Computed values

Within PBE0, C$_{2}$N$_{4}$O$_{4}$S$_{3}$ (space group C2/c, #15) is found to have a theoretical direct gap E$_{g}$,dir of 3.513 eV.
Within r2SCAN meta-GGA, PdMn (space group P4/mmm, #123) (remark: not the ground state) is found to have a mean atomic volume of 15.1 A^3/atom. When PdMn (P4/mmm) is measured, the volume is 14.84 Å³/atom (diffraction).
Within DFT (PBEsol), NiCoAl$_{3}$ (space group P3m1, #156) is found to have a bulk elastic modulus of 146 GPa.
Zr$_{2}$Sc$_{2}$Se$_{3}$S$_{3}$ (space group Pm, #6) was studied in HSE06 hybrid DFT, where its theoretical band gap equals 0.00 eV.